Computed values

| formula | symmetry | case | theory | remark | calculated smallest direct gap [eV] | expt. |
|---|---|---|---|---|---|---|
| yttrium cadmium selenide (Y₂CdSe₄) | P3m1 | - | B3LYP | - | 1.647 | - |
| hafnium silicate | Cmmm | [001] axis strained uniaxially by -0.75% | PBE | - | 1.805 | - |
| zinc-blende aluminum phosphide | - | [110] axis strained uniaxially by -0.8% | PBEsol | - | 3.111 | unstrained AlP (F-43m): smallest direct gap 3.62 eV |
| hafnium oxide | Pbca | biaxially strained by +0.8% in the (001) plane | TPSS | - | 4.055 | unstrained HfO2 (monoclinic, P21/c): smallest direct gap 5.61 eV (powder, 300 K, diffuse reflectance) |
| CuPt-ordered GaAlAs₂ | R3m | biaxially strained by +2.4% in the (0001) plane | HSE06@PBE | - | 0.848 | - |
| zinc-blende GaN | F-43m | - | B3LYP | - | 3.275 | band gap 3.28 eV (zincblende, 0 K) |
| Bi₂Sb₂STe₅ | Pm | - | PBE+D3(BJ) | - | 0.369 | - |
| K₂SrH₂Br₂ | P4/mmm | under 8 GPa pressure | PBE+D3 | - | 2.591 | - |
| 4H-tin diselenide | - | biaxially strained by -4.5% in the (0001) plane | PBE+D3(BJ) | doubtful: the gap is so narrow that the bands may be crossed or inverted | 0.493 | unstrained SnSe2 (CdI2 type (C6), P-3m1): smallest direct gap 1.62 eV (direct transition, optical absorption) |
| barium strontium hafnium oxide (BaSrHf₂O₆) | Fm3̄m | at the lattice parameters of BaSrTi₂O₆ | PBEsol | - | 3.783 | - |
| SnSiO₄ | P2 | [010] axis strained uniaxially by +2% | HSE06@PBE | - | 4.076 | - |
| B2NP | Amm2 | at 1 GPa | HSE06@PBE | - | 1.808 | - |
| cadmium zirconium nitride (CdZrN₂) | R3̄m | - | HSE06@PBE | - | 3.221 | - |
| cadmium mercury telluride (CdHgTe₂) | R3m | - | HSE06 | - | 0.445 | - |
| CdI2-type hafnium disulfide | - | +2% uniaxial deformation along [11̄00], cell otherwise fixed | HSE06@PBE | - | 2.787 | - |
| SnPbSSe | - | sheet | AM05 | - | 0.976 | - |
| osmium tin oxide (OsSnO) | Pmn2₁ | - | PBEsol | doubtful: the gap is so narrow that the bands may be crossed or inverted | 0.196 | - |
| Si₂CO₆ | C2 | - | GW (G₀W₀@PBE) | - | 9.394 | - |
| tungsten molybdenum selenide (WMoSe₄) | P6̄m2 | - | LDA | - | 1.391 | WMoSe4 (alloy, P63/mmc): smallest direct gap 1.56 eV (optical absorption at room temperature) |
| Cd₂SSe | P3m1 | at the lattice parameters of Hg₂SSe | PW91 | - | 0.547 | - |
| Ca₃PSb | Pmm2 | -2.25% equibiaxial strain in (010), other strain components zero | PBE | - | 0.332 | - |
| sodium lithium phosphide (NaLi₅P₂) | P3m1 | - | HSE06 | - | 2.418 | - |
| Cd₃MgSe₃Te | P3m1 | +1.5% uniaxial deformation along [112̄0], cell otherwise fixed | HSE06@PBE | - | 1.390 | - |
| tetragonal platinum(II) sulfide | - | - | GW (G₀W₀@PBE) | - | 1.120 | optical gap 0.8 eV (298 K) |
| lutetium yttrium oxide (LuYO₃) | P6₃/mmc | - | HSE06@PBE | - | 4.809 | - |
| zinc-blende SiGe | F4̄3m | biaxially strained by +3.6% in the (110) plane | HSEsol | - | 1.469 | - |
| Sn₃S₄Se₂ | P3̄m1 | biaxially strained by +0.75% in the (0001) plane | LDA | - | 0.944 | - |
| GaAl2P3 | I-4m2 | - | PBE0@PBE | - | 3.232 | - |
| Al₂PAs | P3m1 | - | SCAN | - | 2.441 | - |
| barium zirconium tin oxide (Ba₂ZrSnO₆) | P4/mmm | biaxially strained by -1.2% in the (001) plane | HSE06@PBE | - | 4.466 | unstrained BaZr0.5Sn0.5O3 (alloy, Pm-3m): band gap 4.2 eV (UV-vis diffuse reflectance at room temperature) |
| As₄Se₄BrClI₂ | - | sheet, uniaxial Δa/a0 = +1.5%, with a the shortest lattice vector | TPSS | - | 1.469 | - |
| InGaP2 | P3m1 | +1.5% shear strain between [11-20] and [1-100] | GW (G₀W₀@PBE) | - | 1.335 | unstrained InGaP2 (alloy, F-43m): band gap 1.9 eV (295 K) |